First-principles data

Formula & Space group & Case & experiment & Method & Remark & Result \\
\hline
CsTlF3 & Fm-3m & (110) biaxial strain, ε = -0.8% & - & DFT (PBE) & - & density 5.718 g cm⁻³; mean nearest-neighbor separation 2.486 Å; d_min(F–first shell) 2.196 Å; maximum distance from F to its first-shell neighbors 2.205 Å; out-of-plane strain ε⊥ for the (110) orientation 0.886 % \\
GaAlSeO6 & P-421m & - & - & DFT (PBE) & - & density 5.196 g cm⁻³; mean nearest-neighbor separation 1.856 Å; a-axis length 4.472 Å; c 8.683 Å; Se-site bond length averaged over the 6 nearest neighbours 1.834 Å \\
NaCuZnTe2 & P-4m2 & - & - & DFT (PBEsol) & - & density 5.431 g cm⁻³; mean nearest-neighbor separation 2.714 Å; a-axis length 4.381 Å; c 6.486 Å; Zn-site bond length averaged over the 4 nearest neighbours 2.661 Å \\
LuTaO4 & Pc & - & LuTaO4 (phase not stated): density = 9.75 g/cm³ & DFT-LDA & - & density 10.00 g cm⁻³; mean nearest-neighbor separation 1.942 Å; a-axis length 5.103 Å; b 5.033 Å; c 5.453 Å; interaxial angle β in the conventional cell 95.43 deg \\
Ca2TiSiO6 & P4/mmm & P4/mmm-ordered, unlike-pair fraction 33% & - & DFT (PBEsol) & - & density 4.070 g cm⁻³; mean nearest-neighbor separation 1.962 Å \\
HMnO2 & Pmn21 & - & HMnO2 (monoclinic, P21/c): density = 4.3 g/cm³ (298 K) & r2SCAN meta-GGA & not the ground state & density 4.298 g cm⁻³; mean nearest-neighbor separation 1.382 Å; a-axis length 2.884 Å; b 4.470 Å; c 5.271 Å; Mn-site bond length averaged over the 6 nearest neighbours 2.051 Å \\
MgZn2O3 & P63mc & - & - & DFT (PBEsol) & - & density 4.738 g cm⁻³; mean nearest-neighbor separation 1.973 Å; a-axis length 3.256 Å; c 15.51 Å \\
Li2MnV3O8 & R3m & R3 starting model, optimized at 2 GPa & - & DFT (PBE) & - & density 4.111 g cm⁻³; mean nearest-neighbor separation 1.937 Å; minimum distance from V to any other atom 1.889 Å \\
NbReS3Te & P3m1 & - & - & PBE+D3(BJ) & - & density 7.082 g cm⁻³; mean nearest-neighbor separation 2.480 Å; a-axis length 3.347 Å; c 12.15 Å; Nb-site bond length averaged over the 3 nearest neighbours 2.438 Å \\
NbMo3O8 & Cmmm & - & - & DFT (PBEsol) & - & density 6.359 g cm⁻³; mean nearest-neighbor separation 1.981 Å; a-axis length 6.921 Å; b 6.926 Å; c 5.543 Å; Mo-site bond length averaged over the 6 nearest neighbours 2.003 Å \\
Ca3In & Fm-3m & +2% biaxial strain in the (001) plane & - & r2SCAN meta-GGA & - & density 2.943 g cm⁻³; mean nearest-neighbor separation 3.507 Å; d_min(Ca–first shell) 3.507 Å; maximum distance from Ca to its first-shell neighbors 3.507 Å; out-of-plane strain ε⊥ for the (001) orientation -2.245 % \\
cubic perovskite cesium lead fluoride & - & - & density = 6 g/cm³, a = 4.803 Å (298 K, neutron powder diffraction) & DFT (PBEsol) & - & density 5.950 g cm⁻³; mean nearest-neighbor separation 2.601 Å; a-axis length 4.803 Å; F-site bond length averaged over the 2 nearest neighbours 2.402 Å \\